DFT results

B7NP6 [I-4m2, No. 119], -3.6% strain applied along the [001] axis by r2SCAN meta-GGA -> theoretical band gap 0.58 eV
CsLiCu2Br4 [I222], -0.5% uniaxial strain along [100] by DFT (PBEsol) -> theoretical band gap 2.32 eV
α-V2O5 [Pmmn], +0.75% shear strain between [010] and [100] by HSE06 hybrid DFT -> theoretical band gap 3.42 eV [experiment: unstrained V2O5 (orthorhombic layered (Pmmn)): optical gap 2.3 eV (single crystal, 300 K, transmission EELS)]
Sc2GaAl2N5 [I-4m2, No. 119] by HSE06 hybrid DFT -> theoretical band gap 3.65 eV
NiAu2CuSn2 [Immm, No. 71], pressure: 16 GPa by HSE06 hybrid DFT -> theoretical band gap 0.00 eV
TaWNb2C4 [Pmm2, No. 25], lattice parameters set to TaWMo2C4 values by HSE06 hybrid DFT -> theoretical band gap 0.00 eV
LaAuSi2 [R-3m] by HSE06 hybrid DFT -> theoretical band gap 0.00 eV
GeTe2 [P-3m1, No. 164], lattice parameters set to PtTe2 values by HSE06 hybrid DFT -> theoretical band gap 0.00 eV [experiment: GeTe2 (phase not stated): optical gap 0.81 eV (film, annealed at 160 °C, partly crystallised, Tauc plot)]
CaMg2Au3 [P4/mmm, No. 123] by r2SCAN meta-GGA -> theoretical band gap 0.00 eV
Pb5SnTe6 [C2/m, No. 12], +1.5% biaxial strain parallel to (100) by HISS -> theoretical band gap 0.90 eV
Ba2InO3F [P4/nmm, No. 129] by HSE06 hybrid DFT -> theoretical band gap 3.63 eV [experiment: band gap 4.28 eV (powder, diffuse reflectance)]
BaCaCdAs2 [Cmc2_1, No. 36], lattice parameters set to BaCaCdSb2 values by GW (G0W0@r2SCAN) -> theoretical band gap 0.75 eV
Mg2Zn4Se4STe [P1, No. 1] by HSE06 hybrid DFT -> theoretical band gap 2.78 eV
CsSnFBr2 [P2_1/m, No. 11] by vdW-DF2 -> theoretical band gap 2.55 eV
K2InH5 [P4/mmm, No. 123] by PBEsol+D3(BJ) -> theoretical band gap 0.89 eV
GeAsSe [Pnna, No. 52], +2.25% strain applied along the [010] axis by RS-DDH -> theoretical band gap 2.11 eV
In2Ga2S3Se [P3m1, No. 156] by rVV10 -> theoretical band gap 0.44 eV
NiIn4Cu2 [I4/mmm, No. 139] by HSE06 hybrid DFT -> theoretical band gap 0.00 eV
Rh2AgZn3 [P4/mmm, No. 123] by MS2 -> theoretical band gap 0.00 eV
Sr3Al2As3P [C2, No. 5], -2.4% strain applied along the [100] axis by HSE06 hybrid DFT -> theoretical band gap 1.94 eV
ZnAlPSe [R3m, No. 160] by DFT-LDA -> theoretical band gap 1.84 eV
MnPt5Fe2 [I4/mmm, No. 139] by r2SCAN meta-GGA (remark: not the ground state) -> theoretical band gap 0.00 eV
NbOClBr2 [C2, No. 5] by rVV10 -> theoretical band gap 1.86 eV
AlZr6Sn [P-6m2, No. 187] by DFT-LDA -> theoretical band gap 0.00 eV
TiMoZnAl [Pmmm, No. 47] by HSE06 hybrid DFT -> theoretical band gap 0.00 eV
CuInGeTe3Se [P1] by DD-r2SCANH -> theoretical band gap 0.95 eV
Sr2PdGa3 [Pmm2, No. 25] by HSE06 hybrid DFT -> theoretical band gap 0.00 eV
Li2PbSnS2Se2 [C2, No. 5] by DD-r2SCANH+SOC -> theoretical band gap 2.15 eV
CsInBr3 [Fm-3m, No. 225], lattice parameters set to CsInCl3 values by AM05 -> theoretical band gap 0.00 eV
CuSc2AsS2 [I-4m2, No. 119] by DFT (PBEsol) -> theoretical band gap 0.83 eV
InTe [Immm, No. 71] by HSE06 hybrid DFT -> theoretical band gap 0.00 eV [experiment: InTe (I4/mcm): band gap 0.22 eV (polycrystal, optical absorption)]
Ca4S3Se [P4/mmm, No. 123], pressure: 1.5 GPa by HISS -> theoretical band gap 3.65 eV